First-principles data

| Formula | Symmetry | System | Method | Remark | Result | measured |
|---|---|---|---|---|---|---|
| V2Cu3Ni3 | Pmmm | +3.6% uniaxial strain along [010], other dimensions held | DFT-PBEsol | - | average DOS within approximately ±0.2 eV of the Fermi level 1.303 states/eV per atom; DOS spin polarization near E_F 79.53 %; max. atomic spin moment m_s 1.629 Bohr magnetons; tension-positive uniaxial stress 7.464 GPa | - |
| ZnMgO2 | C2/m, No. 12 | under 8 GPa | PET-MAD-S 1.6+D3(BJ) (machine-learned potential) | - | atomic volume 9.0 Å3/atom | - |
| CuRu3Y2 | R-3m, No. 166 | +2.4% biaxial strain parallel to (0001) | DFT-r2SCAN | - | theoretical energy band gap 0.00 eV | - |
| Al3Ga4P3As4 | Imm2, No. 44 | - | SevenNet-0 (machine-learned potential) | without LO-TO splitting | highest optical phonon frequency at Γ 384 1/cm | - |
| La2CaSiO6 | R-3, No. 148 | - | MACE-MPA-0 (machine-learned potential) | - | atomic volume 12.6 Å3/atom | - |
| K2SnSeTe | P21/m | +0.75% uniaxial strain along [010] | DFT-r2SCAN | - | E(ε) − E(0) 0.217 meV/atom; tension-positive uniaxial stress 0.254 GPa | - |
| AlY4Sb5 | I4/m, No. 87 | - | PET-OMAD-S (machine-learned potential) | - | ΔH_f -0.87 eV atom⁻¹ | - |
| Cu6SrF8 | R-3, No. 148 | - | DFT-r2SCAN | - | theoretical energy band gap 0.56 eV | - |
| Ti3V3MoCo | Fmm2 | - | MACE-MPA-0 (machine-learned potential) | - | atomic volume 14.3 Å3/atom | - |
| SnZr2S3Se3 | P3m1, No. 156 | - | rev-vdW-DF2 | doubtful: the gap is so narrow that the bands may be crossed or inverted | theoretical minimum direct band gap 0.913 eV | - |
| Sc4TaCd5 | P4/mmm | - | DFT-HSE06 | - | theoretical energy band gap 0.00 eV | - |
| Pt3Cu3Rh2 | C222, No. 21 | in the Rh2Ir3Pt3 lattice | OFR2 | - | average DOS within approximately ±0.2 eV of the Fermi level 1.328 states/eV per atom | - |
| In4SiO8 | C2/m, No. 12 | under 16 GPa | WC | - | effective mass of electrons 0.19 mₑ | - |
| C9H7P3 | P-1 | - | DD-RSH-CAM | - | theoretical energy band gap 2.72 eV | - |
| C7H10O5 | P21 | at 2 GPa | rVV10 | - | atomic volume 7.9 Å3/atom | C7H10O5 (P21) at ambient pressure: volume 9.03 Å³/atom (100 K, diffraction) |
| MgHgSe2 | R3m, No. 160 | - | PET-OMat-S (machine-learned potential) | - | min. optical phonon freq. at Γ (imag. as negative) 33.76 1/cm | - |